compound; space group; observed; method; volume [Å³/atom]
Ta3W4Mo; Pmm2; -; DFT-PBEsol; 16.6
RuNiP; P-62m; -; DFT-PBEsol; 11.5
Heusler ScPd2Sn; -; volume 17.19 Å³/atom (diffraction); r2SCAN+SOC; 17.5
Ga2AlIn2Sb5; R3m, No. 160; -; MACE-MPA-0 (machine-learned potential); 32.3